First-principles data

hexagonal Mn₂As₂Se₅ (P6₃/mmc, #194); r2SCAN+rVV10; magnetization M: 0.00 μ_B/atom
monoclinic Hg₂Mn₃O₈ (C2/m, #12); a Pourbaix diagram (r2SCAN+U, with tabulated energies of ions and oxides); maximum percentage of non-O, non-H atoms lost to dissolution or gas evolution at pH 14 from 0.6 to 1.5 V: 100 %; Pilling–Bedworth ratio for the O-containing solids formed at the material's least stable point from 0.6 to 1.5 V at pH 14: 0.70; maximum Pourbaix decomposition energy at pH 14 from 0.6 to 1.5 V: 0.20 eV per atom
Sc3Pt4In (Pmma), (221) surface; r2SCAN; surface formation energy: 1.18 J/m^2
Cu2O3 (Cmmm); r2SCAN; mass per unit volume: 5.89 g/cm^3; atomisation energy per atom: 3.81 eV per atom; DOS at EF: 0.215 per eV per atom
Mn3Ir8PtB4 (R3m); r2SCAN; bulk modulus: 257 GPa
cubic Ni₂GaO₄ (Fd-3m, #227); r2SCAN+U; magnetization M: 0.43 μ_B/atom
rhombohedral Ag₂NbO₃ (R-3, #148); r2SCAN; magnetization M: 0.00 μ_B/atom
rhombohedral FeSeF₇ (R3m, #160); r2SCAN+U+rVV10; cell volume per atom: 18.0 Å^3/atom